Calculated properties

[SevenNet-0 (machine-learned potential)] cubic inverse perovskite Ca3GeO: mean atomic volume = 21.3 Å³ per atom [measured: volume 21.14 Å³/atom (diffraction)]